{"compound": "Mo1 S1 Se1", "space_group": "P3m1, #156", "method": "PBE", "remark": "doubtful: it includes the strain energy of another functional's geometry", "formation energy [eV/atom]": -0.74}
{"compound": "Mo1 O6 Re1", "space_group": "P4mm, #99", "method": "vdW-DF2", "formation energy [eV/atom]": -2.07}
{"compound": "Nb3PtSi4", "space_group": "Pm", "method": "r²SCAN", "remark": "doubtful: it includes the strain energy of another functional's geometry", "formation energy [eV/atom]": -0.44}
{"compound": "ordered In₀.₅Ga₁.₅BSb₃", "space_group": "P3m1, #156", "method": "PET-OMAD-S (machine-learned potential)", "formation energy [eV/atom]": 0.22}
{"compound": "Cs1 In1 S2", "space_group": "I-42d, #122", "method": "PET-OMAD-S (machine-learned potential)", "formation energy [eV/atom]": -0.94}
{"compound": "Ag1 In1 O1", "space_group": "Cmme, #67", "method": "PBEsol", "formation energy [eV/atom]": -0.32}
{"compound": "In4 Pd1", "space_group": "Ccce, #68", "method": "PBE", "formation energy [eV/atom]": -0.20}
{"compound": "In3 Lu1 O6", "space_group": "R3, #146", "method": "PBE", "formation energy [eV/atom]": -2.08}
{"compound": "Ba2 Bi1 Nb1 O6", "space_group": "P4/mmm, #123", "method": "LDA", "remark": "doubtful: it includes the strain energy of another functional's geometry", "formation energy [eV/atom]": -2.69}
{"compound": "Ag1 Se3", "space_group": "P4/mmm, #123", "method": "PBE+D4", "formation energy [eV/atom]": 0.11}
{"compound": "Cu1 Mg1 S1 Se1", "space_group": "Pmm2, #25", "method": "PBE", "formation energy [eV/atom]": -0.65}
{"compound": "NaLiGe2", "space_group": "Imm2", "method": "r2SCAN+D3(BJ)", "remark": "doubtful: it includes the strain energy of another functional's geometry", "formation energy [eV/atom]": 0.06}
{"compound": "Ag1 In1 Sn2", "space_group": "P-6m2, #187", "method": "SCAN", "formation energy [eV/atom]": 0.07}
{"compound": "InGa5As3Sb3", "space_group": "Cm", "method": "PBEsol", "formation energy [eV/atom]": -0.16}
{"compound": "Ag1 Eu6 In1", "space_group": "P-6m2, #187", "method": "PBEsol", "formation energy [eV/atom]": -0.20}
{"compound": "Cu1 La1 O4 Sr1", "space_group": "Cmmm, #65", "method": "MACE-MPA-0 (machine-learned potential)", "formation energy [eV/atom]": -2.39}
{"compound": "gamma-Si₃N₄", "lab value": "formation enthalpy = -776 kJ/mol (powder, oxide melt drop solution calorimetry)", "method": "SevenNet-l3i5 (machine-learned potential)", "formation energy [eV/atom]": -0.99}
{"compound": "Se1 Te1 Zr1", "space_group": "P-6m2, #187", "method": "LDA", "remark": "doubtful: it includes the strain energy of another functional's geometry", "formation energy [eV/atom]": -0.97}
{"compound": "ordered In₀.₅Sc₀.₅N", "space_group": "P4/mmm, #123", "method": "PET-MAD-S 1.6 (machine-learned potential)", "formation energy [eV/atom]": -1.05}
{"compound": "Ga3 O6 Sc1", "space_group": "R3, #146", "method": "r²SCAN", "formation energy [eV/atom]": -2.49}
{"compound": "Al1 La1 O3", "space_group": "I4/mcm, #140", "lab value": "La2Al2O6 (R-3c): formation enthalpy = -3588 kJ/mol (298 K)", "method": "MS2", "remark": "doubtful: it includes the strain energy of another functional's geometry", "formation energy [eV/atom]": -3.55}
{"compound": "Al1 Cd1 In1 Te4", "system": "two-dimensional (2D) nanosheet", "method": "PBE", "formation energy [eV/atom]": -0.33}
{"compound": "Ag1 I6 K2 W1", "space_group": "Fm-3m, #225", "method": "PET-MAD-S 1.6 (machine-learned potential)", "formation energy [eV/atom]": -0.68}
{"compound": "Co3 Mo1 Ru3 Ti1", "space_group": "Pm, #6", "method": "PBE", "formation energy [eV/atom]": -0.13}
{"compound": "Hf2ZrSnO8", "space_group": "Pmm2", "method": "PBE", "remark": "doubtful: it includes the strain energy of another functional's geometry", "formation energy [eV/atom]": -2.98}
{"compound": "ScBN2", "space_group": "Amm2", "method": "r²SCAN", "remark": "doubtful: it includes the strain energy of another functional's geometry", "formation energy [eV/atom]": -1.26}
{"compound": "Nd2NiSi3", "space_group": "P-6m2", "method": "PBEsol", "formation energy [eV/atom]": -0.72}
{"compound": "HfWFe2", "space_group": "P4/mmm", "method": "SevenNet-l3i5 (machine-learned potential)", "formation energy [eV/atom]": -0.07}
{"compound": "ordered ZrGe₀.₅Si₁.₅", "space_group": "C2/m, #12", "method": "PET-OMat-S (machine-learned potential)", "formation energy [eV/atom]": -0.64}
{"compound": "ordered PtNiSi₀.₅Ge₁.₅", "space_group": "Pm, #6", "method": "r²SCAN", "remark": "doubtful: it includes the strain energy of another functional's geometry", "formation energy [eV/atom]": -0.41}
{"compound": "beta-Fe₂PO₅", "method": "SCAN", "remark": "doubtful: it includes the strain energy of another functional's geometry", "formation energy [eV/atom]": -2.08}
{"compound": "Cl2 Mn1", "space_group": "Fm-3m, #225", "lab value": "Cl2 Mn1 (scacchite, R-3m): formation enthalpy = -481.3 kJ/mol (298.15 K)", "method": "LDA", "remark": "not the ground state", "formation energy [eV/atom]": -0.92}